Calculated properties

compound  symmetry  case  theory  ionisation energy [eV]  experiment
rock-salt lead selenide  Fm-3m  (1 1 0) surface plane, film thickness 17.5 Å  HSE06@PBE  4.96  -
rutile titanium dioxide  -  (1 0 0) surface plane, film thickness 9.2 Å  r2SCAN  8.01  TiO2 (P42/mnm): ionisation energy 7.36 eV (single crystal, (001) face, photoelectron spectroscopy)
BN  Fmm2  sheet, 5 layers  rev-vdW-DF2  6.04  -
bridgmanite (MgSiO3)  Pnma  (001) surface, 9.5 Å film  PBEsol  6.69  -